Simulation summary

| compound | symmetry | system | functional | result | experiment |
|---|---|---|---|---|---|
| orthorhombic Si5GeC4 | No. 44 | under uniaxial strain of -1% in the [100] direction | GGA-PBEsol | volume per atom 11.7 Å³ per atom | - |
| tetragonal Ta5In11 | No. 99 | - | r²SCAN | mass density 10.98 g/cm3; average nearest-neighbor distance 2.955 angstrom; lattice parameter a 4.178 angstrom; unit cell dimension c 18.79 angstrom; average nearest-neighbor distance at the 12-coordinate Ta site 3.069 angstrom | - |
| trigonal InAl5P2As4 | No. 156 | - | DFT-LDA | direction-averaged hole mass mh (harmonic mean) 0.264 mₑ | - |
| α-SnSe | Pnma | +1.2% shear strain between [100] and [010] | GAM | direction-averaged hole mass mh (harmonic mean) 0.313 mₑ; optical transition energy (median) 2.810 eV | unstrained SnSe (orthorhombic, Pnma): hole mass 0.15 m_e (density-of-states) |
| LiFePb2O6 | I4/m | - | MACE-MPA-0 (machine-learned potential) | softest optical mode frequency at q = 0 (negative if unstable) -183.4 cm^-1 | - |
| MoWC2 | P-6m2 | - | r²SCAN | single-crystal elastic constant C13 171.4 GPa; single-crystal elastic constant C33 943.6 GPa; single-crystal elastic constant C44 289.9 GPa; Poisson's ratio (Voigt–Reuss–Hill average) 0.209; longitudinal sound velocity vl (polycrystalline) 7.870 km/s; transverse acoustic velocity vT in polycrystalline form 4.775 km/s | - |
| orthorhombic Ag13In3 | No. 38 | under uniaxial strain of +1% in the [100] direction | r²SCAN+SOC | electronic DOS in a window of about ±0.4 eV centered on the Fermi energy 0.283 states/eV per atom | - |
| Ti3SiO | Pm-3m | - | r²SCAN | electronic DOS in a window of about ±0.2 eV centered on the Fermi energy 1.353 states/eV per atom | - |
| triclinic Cu2B2SSe3 | No. 1 | - | HSE | calculated energy gap 2.41 eV | - |
| trigonal Mn3Co5Pt2 | No. 156 | - | r²SCAN | calculated energy gap 0.00 eV | - |
| rhombohedral Al7P5Sb2 | No. 160 | - | r²SCAN | electron band mass 0.34 mₑ | - |
| triclinic C10H2F4O2Se | No. 2 | - | rVV10 | softest optical mode frequency at q = 0 (negative if unstable) 45.04 cm^-1 | - |
| rhombohedral BaAg4Sb2 | No. 166 | - | r²SCAN | ΔEf -0.40 eV atom⁻¹ | - |
| rhombohedral LiAuBr2 | No. 166 | - | GGA-PBEsol | direction-averaged hole mass mh (harmonic mean) 1.180 mₑ | - |
| trigonal Nb2TiSiC4 | No. 156 | - | MACE-MPA-0 (machine-learned potential) | single-crystal elastic constant C44 46.54 GPa; Poisson's ratio (Voigt–Reuss–Hill average) 0.366; longitudinal sound velocity vl (polycrystalline) 6.586 km/s; transverse acoustic velocity vT in polycrystalline form 3.029 km/s; Debye characteristic temperature from elastic data 432.5 K | - |
| trigonal Ca2PdAu3In2 | No. 156 | (0001) plane strained biaxially by +2%, remaining dimensions unchanged | GGA-PBEsol | electronic DOS in a window of about ±0.2 eV centered on the Fermi energy 0.476 states/eV per atom; E_strain 10.38 meV per atom; mean in-plane stress (negative in compression) 3.706 GPa | - |
| monoclinic Ga4AlSb5 | No. 8 | -0.8% equibiaxial strain in (11-20) | r²SCAN | volume per atom 28.7 Å³ per atom | - |
| TlAgMnSnCl6 | R3 | - | WC | maximum local spin moment 4.401 μ_B | - |
| orthorhombic Sn2NiF6 | No. 64 | - | r²SCAN | net magnetic moment μ 0.22 μB per atom | - |
| orthorhombic IrCo3 | No. 44 | -1.6% equibiaxial strain in (001) | GGA-PBEsol | electronic DOS in a window of about ±0.2 eV centered on the Fermi energy 1.165 states/eV per atom; Fermi-surface average of vF 2.656 10⁵ m/s; spin polarization ratio near the Fermi energy -3.46 %; maximum local spin moment 1.584 μ_B; E_strain 10.25 meV per atom; mean in-plane stress (negative in compression) -8.763 GPa | - |
| rhombohedral Ag5PdAl9 | No. 146 | - | MS-B86bl | calculated energy gap 0.00 eV | - |
| β-cristobalite silica | No. 122 | -1.2% equibiaxial strain in (100) | r²SCAN | volume per atom 14.6 Å³ per atom | unstrained SiO2 (P3121): volume 12.58 Å³/atom (diffraction) |
| TaW2 | Fd-3m | - | DFT-LDA | ΔEf 0.09 eV atom⁻¹ | - |
| triclinic C17H22O5S | No. 1 | pressurized to 6 GPa | rVV10 | direction-averaged hole mass mh (harmonic mean) 2.694 mₑ | - |